First-principles data

* Si (Pm-3m): MS2 density of electronic states g(E) within roughly 0.2 eV on either side of the Fermi level 0.424 states/eV per atom
* hexagonal close-packed Li, uniaxially strained by +1% along [11-20]: MEAM (force field) E(ε) − E(0) 0.084 meV per atom, axial stress under uniaxial loading (tensile positive) 0.123 GPa
* Hf2SiN4 (Fd-3m), on the lattice of Ge2SiN4: MACE-MPA-0 (machine-learned potential) bulk elastic modulus 513 GPa
* bismuth ruthenium oxide BiRuO₃ (#160): DFT (PBEsol) mean atomic volume 12.5 Å^3/atom
* Cd₃Se₂Te (#156), +1% biaxial strain parallel to (0001): B3LYP calculated E_gap 1.16 eV
* lithium magnesium fluoride Li₆MgF₈ (#225): GLLB-SC m_e* 0.79 mₑ
* AlGaScY₂N₅ (#8): DFT (PBEsol) unit-cell edge length a 10.40 Å, cell parameter along the b axis 3.191 Å, length of lattice vector c 7.939 Å, density 5.519 g/cm3, average nearest-neighbor distance ⟨d_NN⟩ 2.106 Å, β (conventional cell) 117.2 °
* Pt3S2Se4 (Cm), +2% uniaxial strain along [001]: MS2 density of electronic states g(E) within roughly 0.2 eV on either side of the Fermi level 0.113 states/eV per atom
* Mg₇Ta intermetallic (#225): MACE-MPA-0 (machine-learned potential) lowest zone-centre optic mode frequency (negative when imaginary) 87.68 cm-1
* Zn₈S₇Se (#156): DFT (PBEsol) calculated min. direct gap 1.546 eV
* tetragonal TiPbO₃ (#99): WC calculated E_gap 1.78 eV
* InAlNSb (Pmm2): SCAN density of electronic states g(E) within roughly 0.2 eV on either side of the Fermi level 0.271 states/eV per atom
* GaAlInSc₂N₅ (#8), +3% biaxial strain parallel to (001): SevenNet-0 (machine-learned potential) mean atomic volume 11.4 Å^3/atom
* titanium tantalum carbide TiTaC₂ (#160), +2% (0001) biaxial strain, out-of-plane dimension fixed: revPBE density of electronic states g(E) within roughly 0.2 eV on either side of the Fermi level 0.367 states/eV per atom, average electron speed at the Fermi level 4.684 10⁵ m/s
* ZnMgHg₂Cd₆Te₁₀ (#6), -2% biaxial strain parallel to (001): PBE+D4 calculated E_gap 0.25 eV
* zirconium tungsten hafnium nitride ZrWHf₂N₄ (#164): PET-OMat-S (machine-learned potential) lowest zone-centre optic mode frequency (negative when imaginary) 73.97 cm-1
* hafnium tungsten oxide HfWO₅ (#31), uniaxially strained by -1.2% along [100]: DFT (PBE) mean atomic volume 14.5 Å^3/atom
* SiGe₃O₈ (#5), -0.8% biaxial strain parallel to (010): HSE06@PBE calculated min. direct gap 5.507 eV
* hafnium nickel germanide HfNiGe (#216): DFT (PBE) (remark: without LO-TO splitting) top zone-centre optical mode 240 cm-1
* Na₂SeO₄ (#70), uniaxially strained by +1.6% along [001]: DFT (PBE) mean atomic volume 14.7 Å^3/atom; vs experiment: unstrained Na2SeO4 (Fddd): volume 13.94 Å³/atom (diffraction)
* YLuSi2O7 (C2/m): DFT (PBEsol) hole effective mass (harmonic mean over directions) 2.679 mₑ, energy per atom referenced to the C2 atomic arrangement 0.161 meV per atom
* NaVO2 (C2/m), +2.4% biaxial strain in the (100) plane: DFT (PBEsol) first-shell Na bond distance (max.) 2.384 Å, strain perpendicular to the (100) plane -1.880 %
* cesium barium bromide Cs₄BaBr₆ (#167): DFT (PBE) m_e* 0.39 mₑ
* Ac3In (P63/mmc): PET-OMat-S (machine-learned potential) formation energy per atom -0.18 eV atom⁻¹
* Mg5S4Te (I-4m2): PET-OMat-S (machine-learned potential) VRH shear modulus G 17.40 GPa, E_Hill 46.64 GPa, C11 79.09 GPa, C12 27.72 GPa, C13 41.35 GPa, C33 60.06 GPa
* GaTlPAs (#25): PET-OMat-S (machine-learned potential) VRH shear modulus G 28.22 GPa, E_Hill 71.83 GPa, isotropic Poisson ratio (VRH) 0.273, v_L (polycrystal) 3.861 km/s, transverse wave speed c_T in a polycrystalline solid 2.159 km/s, elastic Debye temperature θ_D 241.4 K
* CoAgCu₃ intermetallic (#44): MACE-MPA-0 (machine-learned potential) VRH shear modulus G 45.10 GPa, E_Hill 121.0 GPa, isotropic Poisson ratio (VRH) 0.341, v_L (polycrystal) 4.541 km/s, transverse wave speed c_T in a polycrystalline solid 2.229 km/s, elastic Debye temperature θ_D 316.3 K
* gaspéite (NiCO₃): WC max. atomic spin moment m_s 1.544 μ_B; vs experiment: ordered moment 1.9 μB (for Ni, at 4.5 K, by neutron diffraction, on a powder)
* Zr₂SSe₃ (#156): GFN1-xTB (tight binding) (remark: doubtful: it relaxed to a cell whose proportions differ from the given one's by over 8%) mean atomic volume 23.1 Å^3/atom
* indium selenide InSe (#216): DFT (LDA) density of electronic states g(E) within roughly 0.2 eV on either side of the Fermi level 0.591 states/eV per atom, average electron speed at the Fermi level 4.829 10⁵ m/s
* YHfRu₂ intermetallic (#123): AM05 density of electronic states g(E) within roughly 0.2 eV on either side of the Fermi level 0.393 states/eV per atom, average electron speed at the Fermi level 7.055 10⁵ m/s
* TaSi5Ge6 (Pmm2): DFT (PBEsol) formation energy per atom 0.27 eV atom⁻¹